Computed values

Rh2O3(II)-type In2O3 by DFT-HSE06 -> cell volume per atom 12.3 Å³/atom; vs experiment: In2O3 (R-3c): volume 12.61 Å³/atom (diffraction)
hexagonal ZnIn2S4 [P-3m1] by r2SCAN+rVV10 -> shear modulus G 16 GPa, E 43 GPa
KNaSiF6 [Pnma] by DFT-r2SCAN -> cell volume per atom 13.4 Å³/atom; vs experiment: volume 13.94 Å³/atom (diffraction)
NaCl-type BiPr by r2SCAN+rVV10 -> shear modulus G 33 GPa, E 83 GPa
PdNa3 [Fm-3m] by DFT-r2SCAN -> shear modulus G 7 GPa, E 19 GPa
AlCdSbS [R3m] by the study of doping limits (r2SCAN, against HSE06's band edges) -> n-type Fermi-level pinning position below the conduction band edge -0.02 eV, p-type pinning energy relative to the VBM 0.17 eV
V5Li3O10 [P-1] by r2SCAN+U -> mass density 3.99 g cm⁻³, formation energy ΔE_cp relative to the most competing phases 57 meV per atom
Ta5GeSi2 (111) surface [I4/mcm] by DFT-r2SCAN -> work function φ 4.16 eV
Cd2HgGd (041) surface [Cmcm] by DFT-r2SCAN -> surface energy per unit area 0.84 J/m²
W8Sn5O22 [P63/m], Ga_Sn by the study of a defect (r2SCAN, against HSE06's band edges) -> energy of formation of the defect with the Fermi energy at the gap centre, in the growth limit that favours it 1.40 eV
Al24In7YP32 [P-43m] by r2SCANh -> computed band gap including spin-orbit coupling 2.44 eV, mass density 3.02 g cm⁻³, formation energy ΔE_cp relative to the most competing phases 45 meV per atom
ordered Mg0.25Cd0.75Te [P-43m], B_i by r2SCAN+rVV10 -> lattice volume expansion due to a single boron interstitial 20.3 Å^3, B-induced change in net cell magnetic moment (one atom added) 1 μB
Be2ZnS3 [Fdd2] by r2SCAN+U, scaled to measurement -> Mn²⁺ luminescence energy from r2SCAN+U 2.08 eV
CuSrP [P63/mmc] by r2SCANh -> magnetization M 0.00 μ_B/atom
ilmenite SnMgO3 by G₀W₀@r2SCAN, before the exciton -> computed QP gap E_g (G₀W₀, no e–h interaction) 5.42 eV
ZrSr3O5 [I4/mcm] by DFT-HSE06 -> computed direct band gap 4.16 eV